Computed values

Crystal; Symmetry; Case; Theory; Remark; Result; lab value
spinel MgGa2O4; Fd-3m; -2% biaxial strain in the (001) plane; DFT (PBE); doubtful; hole effective mass (harmonic mean over directions) 1.451 m_e; -
trigonal Mo₂CuCo; No. 156; -; DFT (PBEsol); -; net spin moment 0.16 μB/atom; -
NiPtAg2Cu4; P4/mmm; +1.2% biaxial strain in the (001) plane; EAM (force field); -; atomic volume 13.7 A^3/atom; -
AgInSe2; P3m1; -; PET-OMat-S (machine-learned potential); -; B_0 41 GPa; AgInSe2 (chalcopyrite, I-42d): bulk modulus 42 GPa
trigonal Sc₂InN₃; No. 164; -; r2SCAN meta-GGA; -; formation energy per atom -1.41 eV/atom; -
hexagonal WO3; P6/mmm; +0.8% uniaxial strain along [0001]; PET-OMAD-S (machine-learned potential); -; atomic volume 15.2 A^3/atom; unstrained WO3 (P6/mmm): volume 14.99 Å³/atom (diffraction)
trigonal PbSiP₂; No. 156; -; DFT (PBE); doubtful: the gap is so narrow that the bands may be inverted; electron band mass 0.34 m_e; -
trigonal GaSc₂N₃; No. 156; -; DFT-LDA; doubtful: it includes the strain energy of another functional's geometry; formation energy per atom -1.77 eV/atom; -
trigonal CaMn₂Sb₂; No. 164; at 2 GPa; DFT (PBEsol); -; net spin moment 0.00 μB/atom; -
Sr2TiN2Br2; I4/mmm; -; DFT (PBEsol); doubtful: the gap is so narrow that the bands may be crossed or inverted; calculated E_g^dir 0.419 eV; -
TaNbAsP; Imm2; -; DFT (PBEsol); -; "density of states within about 0.2 eV of the Fermi energy 0.164 states/eV per atom; average v_F 3.231 10⁵ m/s"; -
tetragonal ordered Ba₀.₈Ca₀.₂CrO₃; No. 83; -; PBE+U; -; "lattice parameter a 8.730 Å; c-axis lattice parameter 4.034 Å"; -
orthorhombic WVO₄; No. 51; -; DFT (PBE); -; net spin moment 0.22 μB/atom; -
cubic ordered Ba₀.₅Sr₀.₅TiO₃; No. 225; -0.75% biaxial strain in the (001) plane; DFT (PBEsol); -; atomic volume 12.1 A^3/atom; -
rhombohedral ordered Ga₀.₅Al₁.₅O₃; No. 146; -; PBE0@PBE; -; calculated E_gap 7.39 eV; Ga0.5Al1.5O3 (alloy, R-3c): band gap 7.88 eV (film, XPS energy-loss onset)
CdZrO2Br2; P4mm; on the lattice of PbZrO2Br2; PBE+rVV10L; -; hole effective mass (harmonic mean over directions) 1.638 m_e; -
Mn3Co6Ga2Sb; P-3m1; -; r2SCAN meta-GGA; doubtful: it includes the strain energy of another functional's geometry; formation energy per atom -0.24 eV/atom; -
tetragonal ordered Cd₀.₂₅Zn₀.₇₅S₀.₅Te₀.₅; No. 115; -; Stillinger-Weber (force field); -; atomic volume 25.1 A^3/atom; -
tetragonal Zn₃SSe₂; No. 119; -; PBE0@PBE; -; calculated E_gap 3.38 eV; -
rhombohedral ScTe₂Sb₃Se; No. 160; -2% biaxial strain in the (10-10) plane; DFT-LDA; -; calculated E_gap 0.00 eV; -
cubic WS₂ (tungsten(IV) sulfide); No. 205; at 3 GPa; rev-vdW-DF2; -; calculated E_gap 0.00 eV; WS2 (phase not stated) at ambient pressure: band gap 1.35 eV (298 K, bulk)
tetragonal KLaSn₂O₆; No. 123; +1% uniaxial strain along [001]; PBE+D3; doubtful; hole effective mass (harmonic mean over directions) 2.698 m_e; -
trigonal LiCdCrF₆; No. 163; -; r2SCAN meta-GGA; -; max. atomic spin moment m_s 2.870 μ_B; -
Cd2SeTe; P3m1; +0.8% biaxial strain in the (0001) plane; PBE+D3; without LO-TO splitting; maximum zone-center phonon frequency (no LO-TO splitting) 175 cm^-1; -
orthorhombic ordered W₀.₇₅Mo₀.₂₅O₃; No. 25; -0.8% biaxial strain in the (001) plane; DFT (PBEsol); -; atomic volume 13.8 A^3/atom; -
orthorhombic YSc₂In₂N₅; No. 71; -; DFT (PBEsol); -; first-shell N bond distance (max.) 2.342 Å; -
TiSSe; -; 2D form, on the lattice of SnSSe; DFT (PBEsol); -; calculated E_g^dir 0.312 eV; -
cubic NaI (sodium iodide); No. 225; +2.4% biaxial strain in the (001) plane; DFT-LDA; -; calculated E_gap 3.72 eV; unstrained NaI (Fm-3m): band gap 5.9 eV
monoclinic Y₂C₂N₄O; No. 15; +1% biaxial strain in the (001) plane; DFT (PBE); doubtful; hole effective mass (harmonic mean over directions) 1.647 m_e; -
Ru2CoNi; P2/m; -; WC; -; atomic volume 12.5 A^3/atom; -
cubic Cd₂TiSiO₆; No. 225; -; DFT (PBEsol); -; "lattice parameter a 7.398 Å; ρ 6.508 g/cc; nearest-neighbor distance averaged over all atoms 1.956 Å"; -
trigonal Cu₂InScO₄; No. 164; on the lattice of Cu2InAlO4; r2SCAN meta-GGA; -; calculated E_gap 1.24 eV; -